Simulation summary

| Crystal | Space group | Case | Method | Remark | top zone-centre optical mode [cm-1] | lab value |
|---|---|---|---|---|---|---|
| ZnCdSSe | Pmm2, orthorhombic | - | Stillinger-Weber (force field) | without LO-TO splitting | 430 | - |
| Mg3ZnS4 | P4/mmm | - | DFT-LDA | without LO-TO splitting | 330 | - |
| Ca2NaSb3O10 | P4/mmm, tetragonal | - | MACE-MPA-0 (machine-learned potential) | without LO-TO splitting | 854 | - |
| MoSe2 (molybdenum selenide) | - | nanosheet, +1% uniaxial strain along a shortest lattice vector | SCAN | without LO-TO splitting | 353 | - |
| AlB3N2P2 | Pmm2, orthorhombic | - | GFN1-xTB (tight binding) | without LO-TO splitting | 1295 | - |
| Ga3SbN4 | P-43m, cubic | - | GFN1-xTB (tight binding) | without LO-TO splitting | 584 | - |
| rock salt YAs | - | - | PET-OMat-S (machine-learned potential) | without LO-TO splitting | 165 | - |
| Mg3ZnO4 (magnesium zinc oxide) | R-3m, rhombohedral | -1% uniaxial strain along [11-20] | GGA-PBE | without LO-TO splitting | 634 | - |
| HfNCl | R-3m | +1% biaxial strain in the (0001) plane | PBE+D3(BJ) | without LO-TO splitting | 616 | unstrained HfNCl (R-3m): highest zone-centre phonon 633 cm⁻¹ (Raman spectroscopy) |
| Pb3S2Se | Immm, orthorhombic | - | optB88-vdW | without LO-TO splitting | 192 | - |
| Li2NaBi | Fm-3m | - | GGA-PBE | without LO-TO splitting | 271 | - |
| Y-Cd compound YCd | Pm-3m, cubic | on the lattice of TmCd | MACE-MPA-0 (machine-learned potential) | without LO-TO splitting | 124 | - |
| MgZnF4 | Cmmm | +1.6% uniaxial strain along [010], other dimensions held | DFT-LDA | without LO-TO splitting | 523 | - |
| AlLuO3 (aluminum lutetium oxide) | P3m1, trigonal | - | GGA-PBEsol | without LO-TO splitting | 747 | - |
| half-Heusler TiPtGe | F-43m | - | AM05 | without LO-TO splitting | 243 | - |
| C15 Co2Ti | - | - | CHGNet 0.3.0 (machine-learned potential) | without LO-TO splitting | 290 | - |
| beta-Mg2Si | - | - | PBE+D3(BJ) | without LO-TO splitting | 296 | highest zone-centre phonon 266.9 cm⁻¹ (300 K, infrared-active TO mode) |
| Ni-Cu-Al compound NiCuAl | P3m1, trigonal | - | EAM (force field) | doubtful: it relaxed to a cell whose proportions differ from the given one's by over 8%; without LO-TO splitting | 250 | - |
| B2 AlCo | - | - | EAM (force field) | without LO-TO splitting | 293 | - |
| Mg2STe | P3m1, trigonal | +1% biaxial strain in the (11-20) plane | GGA-PBEsol | without LO-TO splitting | 339 | - |
| Y2Sc2InN5 (yttrium scandium indium nitride) | Cm, monoclinic | - | PET-OMat-S (machine-learned potential) | without LO-TO splitting | 531 | - |
| NaAuSe (sodium gold selenide) | P4/nmm, tetragonal | - | GGA-PBEsol | without LO-TO splitting | 171 | - |
| AgCoO2 (silver cobalt oxide) | R-3m, rhombohedral | - | CHGNet 0.3.0+D3(BJ) (machine-learned potential) | without LO-TO splitting | 530 | - |
| Sc8P3I3 | C2/m, monoclinic | - | SevenNet-0 (machine-learned potential) | without LO-TO splitting | 310 | - |